1. tetragonal Bi$_{2}$MoTi$_{5}$ (I4/mmm), substitutional Ta impurity at the Ti site (14-fold site), on 1 of 20 sublattice sites: optB88-vdW density of states within about 0.4 eV of the Fermi level 0.930 states/eV per atom
2. rhombohedral Al$_{3}$Ba$_{8}$GaIr$_{4}$ (R3m): PET-OMAD-S (machine-learned potential) formation energy -0.3 eV/atom
3. 1T-PdSe$_{2}$(11-20) surface (P-3m1), film thickness 3.8 Å: r2SCAN work function 4.6 eV; vs expt.: PdSe2 (puckered pentagonal layered, Pbca): work function = 4.88 eV (film, 20 layers, Kelvin probe force microscopy)
4. monoclinic Co$_{3}$In$_{2}$O$_{8}$ (C2/m): r2SCAN+rVV10 density of states within about 0.4 eV of the Fermi level 0.434 states/eV per atom, spin polarisation near the Fermi level -51.69 %, largest spin moment on one atom 0.328 μB
5. Sc6Te4S (C2/m): PBEsol (remark: doubtful: the cell and its end members may not have kept one structure) energy of mixing from Sc6S5 and Sc6Te5 in the C2/m structure -9.977 meV/atom
6. Mg2YAu (F-43m), Ca substituting for Y, 1 in 8: r2SCAN substitution energy 0.6 eV
7. Sn2Ge3Si7 (Pm), neutral Si vacancy (site 4 of 7), 24-atom cell, from the pure elements: SCAN (remark: doubtful: it includes the strain energy of another functional's geometry) formation energy 2.5 eV
8. Sc3Se2S2 (C2/m), (001) surface, 12.8 Å film: PBEsol density of states within about 0.2 eV of the Fermi level 0.286 states/eV per atom